Simulation summary

K7TaAs4 in Pmn21, neutral K vacancy (16-fold site), 24-atom cell; HSE (remark: doubtful: the k-mesh, or the interpolation on it, may be too coarse); calculated largest E_g near the Fermi energy 1.285 eV [observed: undoped K7TaAs4 (Pmn21): band gap = 1.8 eV]
W3VS7Se in P3m1, Br substituting for Se, 1 in 4; r²SCAN (remark: doubtful: it includes the strain energy of another functional's geometry); substitutional energy 1.14 eV
pyrochlore Lu2Sn2O7, substitutional titanium impurity at the lutetium site, 1 of 8 replaced; GGA-PBEsol; substitutional energy 3.31 eV
hexagonal CaNiSi2 in P63/mmc, hexagonal; DFT-LDA (remark: doubtful: it includes the strain energy of another functional's geometry); E_form -0.66 eV atom⁻¹
NiNb2S4Se2, substitutional antimony impurity at the sulfur site (next to 3 Nb) in a sheet, 1 of 12 replaced; GGA-PBEsol; density of electronic states g(E) within roughly 0.4 eV on either side of the Fermi level 0.288 states/eV per atom
YPdNiIn, (110) film, about 9 Å thick, with Tl for the outermost In; HSE; work function 3.41 eV
monoclinic Sb2OSSe in C2/m, monoclinic; r2SCAN+D3(BJ); calculated minimum direct band gap 1.265 eV
monoclinic Sr4Cu2Al3 in C2/m, monoclinic; r²SCAN; mean atomic volume 28.3 Å3/atom